First-principles data

chalcopyrite AgGaSe2 (I-42d) | PBEsol | Voigt–Reuss–Hill shear modulus 18.66 GPa | modulus of elasticity (Hill average) 50.77 GPa | stiffness matrix element C11 79.51 GPa | stiffness matrix element C12 53.90 GPa | stiffness matrix element C13 52.39 GPa [experiment: C11 80.1 GPa (inelastic neutron scattering), C12 51.6 GPa (inelastic neutron scattering), C13 52.6 GPa (inelastic neutron scattering)]